Simulation summary

compound & symmetry & case & measured & functional & remark & heat of formation [eV per atom] \\
\hline
orthorhombic zinc germanium nitride & #33 & - & - & DFT-LDA & - & -0.49 \\
AlGaMgO4 & Imma & - & - & DFT (r2SCAN) & - & -2.81 \\
AlGa$_{2}$AsSb$_{2}$ & #44 & - & - & DFT (PBE) & - & -0.22 \\
ZrTaVSi6 & P2 & - & - & DFT (PBEsol) & - & -0.57 \\
ordered W$_{0.5}$Mo$_{0.5}$N & #25 & - & - & PET-OMAD-S (machine-learned potential) & - & -0.42 \\
zinc cadmium mercury sulfide ZnCdHg$_{2}$S$_{4}$ & #111 & - & - & DFT (PBEsol) & - & -0.52 \\
lithium tantalum sulfide LiTa$_{2}$S$_{4}$ & #164 & 2D sheet, 1 layer & - & PET-OMat-S (machine-learned potential) & doubtful: it includes the strain energy of another functional's geometry & -1.20 \\
indium gallium aluminum oxide In$_{2}$GaAlO$_{6}$ & #146 & - & - & PW91 & doubtful: it includes the strain energy of another functional's geometry & -1.97 \\
SnGe2 & P3m1 & - & - & DFT (r2SCAN) & - & 0.05 \\
tin platinum sulfide SnPtS$_{4}$ & #12 & 2D sheet, 1 layer & - & PBE+D3(BJ) & - & -0.41 \\
rock-salt magnesium telluride & - & - & MgTe (P63mc): formation enthalpy = -208 kJ/mol (powder, tabulated experimental enthalpy) & r²SCAN+SOC & doubtful: it includes the strain energy of another functional's geometry & -0.97 \\
Ga3Al2PAs4 & R3m & - & - & PBE+D3(BJ) & doubtful: it includes the strain energy of another functional's geometry & -0.38 \\
yttrium indium aluminum oxide Y$_{3}$InAl$_{4}$O$_{12}$ & #146 & - & - & DFT (PBEsol) & - & -3.00 \\
intermetallic NbCoPb & #216 & - & - & MACE-MPA-0 (machine-learned potential) & - & 0.08 \\
chromium nickel telluride CrNiTe$_{2}$ & #164 & - & - & DFT (PBEsol) & doubtful: it includes the strain energy of another functional's geometry & -0.07 \\
cobalt nickel silicide CoNiSi$_{4}$ & #166 & - & - & rev-vdW-DF2 & doubtful: it includes the strain energy of another functional's geometry & -0.43 \\
magnesium zinc tin oxide MgZnSn$_{2}$O$_{6}$ & #146 & - & - & DFT (PBEsol) & - & -1.97 \\
ordered NbAs$_{0.625}$P$_{0.375}$ & #1 & - & - & DFT (PBEsol) & doubtful: it includes the strain energy of another functional's geometry & -0.84 \\
TaK$_{3}$Sb$_{2}$O$_{9}$ & #65 & - & - & MACE-MPA-0 (machine-learned potential) & - & -2.05 \\
copper tin oxide CuSnO$_{2}$ & #99 & 2D sheet, 1 layer & - & DFT-LDA & - & -0.87 \\
beryllium zinc oxide Be$_{3}$ZnO$_{4}$ & #38 & - & - & DFT (PBE) & doubtful: it includes the strain energy of another functional's geometry & -2.26 \\
palladium platinum germanide PdPtGe & #6 & - & - & vdW-DF-C09 & - & -0.45 \\
2H-tantalum disulfide & - & - & formation enthalpy = -354 kJ/mol (powder, Kubaschewski's thermochemical tables) & DFT (r2SCAN) & doubtful: it includes the strain energy of another functional's geometry & -1.20 \\
HgSbS$_{3}$ & #2 & - & - & MACE-MPA-0+D3(BJ) (machine-learned potential) & - & -0.08 \\